Simulation summary

According to r2SCAN+rVV10, orthorhombic LaCo$_2$Zn$_5$ (Immm) has a density of electronic states g(E) within roughly 0.2 eV on either side of the Fermi level of 0.531 states/eV per atom.
According to HISS+SOC, an orthorhombic In$_2$GaAl$_2$As$_5$(010) slab (Imm2) (4.1 Å slab) has an E$_{vac}$ − E$_{VBM}$ of 5.92 eV.
According to r2SCAN, Se substituting for N (site 2 of 2) in orthorhombic BeSiN2 (Pna21) (1 in 32) (remark: doubtful: the cell isn't fully relaxed) has a net μ$_{spin}$ per cell of 1 μB and a maximum spin magnetic moment on a single atom of 0.106 μB.
According to HSE03, a pseudobrookite Sc$_2$TiO$_5$(001) slab (20.0 Å slab) has an electron affinity of 3.53 eV.
According to PBEsol, orthorhombic lead monoselenide (Cmcm) has a mean atomic volume of 28.7 Å³/atom. When PbSe (Fm-3m) is measured, the volume is 28.45 Å³/atom (120 K, diffraction).
According to r2SCAN, CaPd2SiP (I4mm) has a B$_0$ of 121 GPa.
According to HSE06, Pb3STe2 (C2/m) has a computed bandgap of 0.90 eV.
At the HISS level, a hexagonal YPd$_2$Sn(10$\bar{1}$0) slab (P6$_3$/mmc) (7.8 Å slab) (remark: doubtful: it includes the strain energy of another functional's geometry) shows a γ$_{surf}$ of 1.54 J m⁻².
At the r2SCAN level, a tetragonal Hg$_5$S$_2$Se$_2$Te(100) slab (I$\bar{4}$m2) (4.3 Å slab) shows a mean nearest-neighbour (NN) spacing of 2.564 Å, a slab thickness between the outermost nuclei of 3.346 Å and a smallest interatomic separation of 2.479 Å.
According to PBEsol, tetragonal Zr$_2$PdAl (P4/mmm) (remark: without LO-TO splitting) has a highest Γ-point phonon frequency of 297 1/cm.
At the HISS level, Fe substituting for Al in L12 TiAl3 (Pm-3m) (1 in 24) shows a density of electronic states g(E) within roughly 0.4 eV on either side of the Fermi level of 0.366 states/eV per atom, a spin polarization near the Fermi level of -1.48 % and a maximum spin magnetic moment on a single atom of 2.868 μB.
At the PBEsol+D3 level, monoclinic Ga$_3$Al$_3$PAs$_5$ (Pm) shows a computed max. energy gap near E$_F$ of 1.339 eV and a computed electronic gap between occupied and empty levels of 1.339 eV.
According to PBEsol, a monoclinic Sc$_5$SnTe$_5$(100) slab (C2/m) (18.4 Å slab) has a density of electronic states g(E) within roughly 0.2 eV on either side of the Fermi level of 0.362 states/eV per atom.
At the r2SCAN level, orthorhombic RuIr (Pmma) shows a mean atomic volume of 13.8 Å³/atom.
At the r2SCAN+D3(BJ) level, a sheet of TaMoReS6 (Cm) (1 layer) shows an electron affinity of 4.55 eV.
At the r2SCAN+D4 level, a sheet of 12H-CdI2 (P-3m1) (2 layers) shows an electron affinity of 3.82 eV.